First-principles data

ordered Ge0.25Si0.75C (P3m1) by HSE06 -> calculated band gap 2.89 eV
CN4Ti5 (Immm), under uniaxial strain of -2.4% in the [001] direction by r²SCAN -> average DOS within approximately ±0.2 eV of the Fermi level 0.371 states/eV per atom
AlGaIn4S6, two-dimensional structure by GGA-PBE -> average nearest-neighbor distance 2.421 Å, thickness d from the bottommost to the topmost atom 4.980 Å, cell parameter a 6.622 Å, average nearest-neighbor distance at the 3-coordinate S site 2.484 Å
Cs4S4Sn (P-43m), under uniaxial strain of -0.75% in the [110] direction by GGA-PBE -> strain-induced change in total energy 0.108 meV/atom, axial stress under uniaxial loading (tensile positive) -0.091 GPa
TaWGe2Si2 (C2/m) by LDA (remark: doubtful: the k-mesh, or the interpolation on it, may be too coarse) -> average DOS within approximately ±0.2 eV of the Fermi level 0.238 states/eV per atom
CuInNi (P6_3/mmc) by GGA-PBEsol -> average volume per atom 14.1 Å^3/atom
Ba2NbO6Sc (Pmm2) by SevenNet-0 (machine-learned potential) -> formation energy from the elements -3.07 eV/atom
ordered Sn0.5Ge0.25Si0.25 (P-4m2), under uniaxial strain of -1% in the [110] direction by GGA-PBEsol -> calculated band gap 0.00 eV
CGe (P6_3/mmc) by r²SCAN -> CBM effective mass 0.13 mₑ
PbSe, two-dimensional structure by HSE06 -> calculated minimum direct band gap 1.673 eV
Ba2H6Pd (Cmce) by GGA-PBEsol (remark: doubtful) -> CBM effective mass 0.39 mₑ
AlInO3 (I4/mcm) by vdW-DF-cx (remark: doubtful: it includes the strain energy of another functional's geometry) -> formation energy from the elements -2.42 eV/atom
Ag6AuIn4Ni (Cm), (010) biaxial strain, ε = +1% by r²SCAN -> cell parameter a 10.28 Å, cell parameter along the b axis 9.556 Å, c-axis lattice parameter 5.175 Å, ρ 10.23 g cm⁻³, average nearest-neighbor distance 2.829 Å, minimum first-shell coordination distance d_min of In 2.761 Å
β-BeO, (001) biaxial strain, ε = +2% by GGA-PBEsol -> cell parameter a 4.706 Å, c-axis lattice parameter 2.666 Å, ρ 2.814 g cm⁻³, average nearest-neighbor distance 1.627 Å, minimum first-shell coordination distance d_min of O 1.627 Å, largest O–ligand distance in the first coordination shell 1.695 Å [expt.: unstrained BeO (β, P42/mnm): a = 4.75, c = 2.74 Å (high-temperature phase, prepared at 2100 C, X-ray diffraction); unstrained BeO (β, tetragonal, P42/mnm): density = 2.69 g/cm³ (theoretical density, high-temperature phase)]
HfMo2N6Zr3 (P-3m1) by GGA-PBE -> average DOS within approximately ±0.4 eV of the Fermi level 0.415 states/eV per atom
CdMg2O4Zn (P4/mmm) by GGA-PBEsol -> formation energy from the elements -1.92 eV/atom
WMoIrCoCu4 (Amm2), -1% biaxial strain in the (001) plane by r²SCAN -> largest Mo–ligand distance in the first coordination shell 2.765 Å, relative change in the (001) interplanar spacing 1.346 %
B3FeLuP (Pbam) by GGA-PBE -> average volume per atom 10.5 Å^3/atom
InP, under uniaxial strain of -0.75% in the [110] direction by optB88-vdW -> lowest optical-branch frequency at the BZ center (negative for an imaginary mode) 286.6 cm⁻¹
S3Se4TeW4 (Cm), under uniaxial strain of -1.6% in the [010] direction by r2SCAN+D3(BJ) -> cell parameter a 26.85 Å, cell parameter along the b axis 3.224 Å, c-axis lattice parameter 5.682 Å, ρ 8.800 g cm⁻³, average nearest-neighbor distance 2.469 Å, minimum first-shell coordination distance d_min of Te 2.692 Å
ordered W0.75Mo0.25O3 (P4), under uniaxial strain of -2% in the [001] direction by GGA-PBE -> average volume per atom 13.6 Å^3/atom
Sc3AlB2N6 (Amm2) by rev-vdW-DF2 -> ρ 3.257 g cm⁻³, average nearest-neighbor distance 1.800 Å, cell parameter a 4.553 Å, cell parameter along the b axis 3.103 Å, c-axis lattice parameter 19.30 Å, average nearest-neighbor distance at the 3-coordinate Sc site 1.981 Å
ScInTe2H2 (Pmm2) by SevenNet-l3i5 (machine-learned potential) (remark: doubtful: it relaxed to a cell whose proportions differ from the given one's by over 8%; without LO-TO splitting) -> highest phonon wavenumber at q = 0 (without LO–TO splitting) 1575 cm⁻¹
Ni3Pd2Pt3 (Pmmm) by MACE-MPA-0 (machine-learned potential) -> formation energy from the elements -0.04 eV/atom
Co4GeMg (P-6m2) by GGA-PBE (remark: doubtful) -> magnetic moment 0.71 Bohr magnetons per atom
HfPt2SSe5, sheet by GGA-PBE (remark: doubtful) -> ionization potential 5.49 eV
Tl2SnF6 (P-3m1) by WC -> calculated band gap 4.10 eV
Ge6N11Y3 (P4bm), (001) biaxial strain, ε = +1.5% by GGA-PBEsol -> relative change in the (001) interplanar spacing -0.260 %
GaIn3Se2Te2 (P3m1), under uniaxial strain of -3% in the [1-100] direction by HSE03 -> calculated minimum direct band gap 0.858 eV
O6Si2Zr (C2), under uniaxial strain of +2% in the [100] direction by RPBE -> average volume per atom 16.5 Å^3/atom
cubic NSc, under uniaxial strain of +0.5% in the [001] direction by PET-MAD-S 1.6 (machine-learned potential) -> average volume per atom 11.3 Å^3/atom [expt.: unstrained NSc (Fm-3m): volume = 11.39 Å³/atom (diffraction)]
tetragonal Ruddlesden-Popper Hf2O7Sr3, external pressure of 6 GPa by GGA-PBEsol -> calculated band gap 3.64 eV